DFT results

H$_3$Se$_2$ [P1] (at p = 4 GPa) was studied in HSE06+D3, where its average electron effective mass equals 0.31 mₑ.
YTaGe [P4/nmm] was studied in LDA (VWN), where its computed bandgap energy equals 0.00 eV.
Within SevenNet-l3i5 (machine-learned potential), tetragonal LaVO4 [I41/amd] (+2% uniaxial strain along [100]) is found to have a volume per atom of 15.8 Å³/atom. As measured, unstrained LaVO4 (P21/c) has a volume of 13.91 Å³/atom (diffraction).
Within PBEsol, Ag$_2$VPO$_6$ [C2/m] ((100) biaxial strain, ε = +1%) (remark: doubtful) is found to have an average electron effective mass of 3.77 mₑ.
Within HSE06, the Ni-Cu-Al compound NiCu$_3$Al [I4mm] (at p = 2.5 GPa) is found to have a volume per atom of 11.8 Å³/atom.
Within PET-OMat-S+D3(BJ) (machine-learned potential), the silver copper indium telluride AgCuIn$_2$Te$_4$ [I-42m] is found to have a single-crystal elastic constant C44 of 21.97 GPa, a Poisson's ratio from the Hill-averaged bulk and shear moduli of 0.353, a longitudinal wave speed c$_L$ in a polycrystal of 3.306 km/s, a S-wave velocity of the polycrystalline material of 1.574 km/s and a Debye temperature from elastic constants of 166.8 K.
the Sc-Rh-Ga-Al compound Sc$_2$Rh$_4$GaAl [P4/mmm] was studied in PBEsol, where its single-crystal elastic constant C33 equals 305.9 GPa, its single-crystal elastic constant C44 equals 92.95 GPa, its Poisson's ratio from the Hill-averaged bulk and shear moduli equals 0.284, its longitudinal wave speed c$_L$ in a polycrystal equals 5.990 km/s, its S-wave velocity of the polycrystalline material equals 3.288 km/s and its Debye temperature from elastic constants equals 447.1 K.
the Sc-Au-Al compound ScAuAl [P-62c] (+1.6% (10-10) biaxial strain, out-of-plane dimension fixed) was studied in SG4, where its density of electronic states g(E) within roughly 0.4 eV on either side of the Fermi level equals 0.479 states/eV per atom and its average in-plane stress (tensile positive) equals 3.829 GPa.
Within MACE-MPA-0 (machine-learned potential), Ba2YInAg2S2Se4 [C2/m] is found to have a volume per atom of 26.4 Å³/atom.
LiBaSbICl5 [P1] was studied in HSE06, where its computed bandgap energy equals 3.73 eV.
the La-Ag-Bi compound La$_3$Ag$_3$Bi$_4$ [I-43d] was studied in MACE-MPA-0 (machine-learned potential) (remark: without LO-TO splitting), where its highest-frequency Γ mode without LO–TO splitting equals 145 cm^-1.
ordered Ge$_{0.5}$Si$_{0.5}$O$_2$ [P-42$_1$m] ((100) biaxial strain, ε = -1.6%) was studied in MACE-MPA-0 (machine-learned potential), where its volume per atom equals 8.7 Å³/atom.
the Mg-Ru-In compound Mg$_2$RuIn [P6$_3$/mmc] was studied in HSE06 (remark: doubtful: it includes the strain energy of another functional's geometry), where its ΔE$_f$ equals -0.11 eV atom⁻¹.
Within HSE06, VS [Fm-3m] (remark: not the ground state) is found to have a magnetic moment of 1.50 μ_B/atom.
Within PET-OMat-S (machine-learned potential), Ti$_{10}$ON [P-1] (+2% [001] uniaxial strain) is found to have a strain energy of 3.263 meV per atom and an axial stress under uniaxial loading (tensile positive) of 3.451 GPa.
In5N3As2 [R3m] was studied in PBEsol, where its volume per atom equals 19.9 Å³/atom.
Mg3Sn3Se2Te4 [C2/m] (+3% uniaxial strain along [001], other dimensions held) was studied in HSE06, where its computed lowest direct bandgap equals 0.869 eV.
the magnesium cadmium germanide MgCdGe [F-43m] (+1.5% [111] uniaxial strain) was studied in LDA, where its volume per atom equals 21.1 Å³/atom.
Within optB88-vdW, WMo2CrC4 [Imm2] (Imm2 order with 67% unlike pairs) (remark: doubtful: it includes the strain energy of another functional's geometry) is found to have a ΔE$_f$ of -0.18 eV atom⁻¹.
BaP$_2$O$_4$H$_4$ [Ccce] was studied in r2SCAN+D4, where its hole effective mass (harmonic mean over directions) equals 1.511 mₑ.
the Sc-Au-Ni-Zn compound Sc$_4$AuNi$_2$Zn [R-3m] was studied in SevenNet-0 (machine-learned potential), where its ΔE$_f$ equals -0.55 eV atom⁻¹.
Within HSE12s, the strontium indium oxide Sr$_6$In$_2$O [Fm-3m] (uniaxial ε_[111] = +1%, ε$_⊥$ = 0) is found to have a density of electronic states g(E) within roughly 0.2 eV on either side of the Fermi level of 1.048 states/eV per atom, a strain energy of 0.604 meV per atom and an axial stress under uniaxial loading (tensile positive) of 0.575 GPa.
Within vdW-DF-C09, lanthanum vanadite (LaVO$_3$) [Imma] is found to have a magnetic moment of 0.00 μ_B/atom.
the magnesium mercury fluoride MgHg$_2$F$_6$ [P-31m] was studied in CHGNet 0.3.0 (machine-learned potential), where its volume per atom equals 14.8 Å³/atom.
Within HSE06+D3, Ga$_7$AlTeSe$_7$ [P3m1] is found to have a computed bandgap energy of 1.47 eV.
Within LDA, 1T-Nb$_2$CS$_2$ [P-3m1] (+2.25% [1-100]/[0001] shear strain) is found to have a computed bandgap energy of 0.00 eV. Experimentally, unstrained Nb2CS2 (MXene) has a band gap of 0 eV (a metal, no gap).
the potassium tin hafnium selenide K$_2$SnHfSe$_4$ [Imma] was studied in BEEF-vdW, where its hole effective mass (harmonic mean over directions) equals 0.291 mₑ.
Within PET-MAD-S 1.6 (machine-learned potential), Pt2Al [I4/mmm] is found to have a VRH shear modulus G of 73.37 GPa, an isotropic Young's modulus in the Voigt–Reuss–Hill (VRH) scheme of 193.9 GPa, a Poisson's ratio from the Hill-averaged bulk and shear moduli of 0.321, a longitudinal wave speed c$_L$ in a polycrystal of 4.202 km/s, a S-wave velocity of the polycrystalline material of 2.157 km/s and a Debye temperature from elastic constants of 294.0 K.
Within EAM (force field), Fe10CoPd [C2/m] (-2% uniaxial strain along [010]) is found to have a strain energy of 1.683 meV per atom and an axial stress under uniaxial loading (tensile positive) of -2.235 GPa.
Within r2SCAN, rutile ruthenium dioxide is found to have a ΔE$_f$ of -1.22 eV atom⁻¹. Experimentally, RuO2 (P42/mnm) has a formation enthalpy of -72.8 kcal/mol (298 K).
Within MACE-MPA-0 (machine-learned potential), the magnesium molybdenum oxide Mg$_3$MoO$_6$ [R3] is found to have a single-crystal elastic constant C44 of 60.56 GPa, a Poisson's ratio from the Hill-averaged bulk and shear moduli of 0.286, a longitudinal wave speed c$_L$ in a polycrystal of 7.500 km/s, a S-wave velocity of the polycrystalline material of 4.106 km/s and a Debye temperature from elastic constants of 613.5 K.
Within PET-MAD-S 1.6 (machine-learned potential), Cd$_4$SSe$_2$Te [I-42m] is found to have a volume per atom of 29.4 Å³/atom.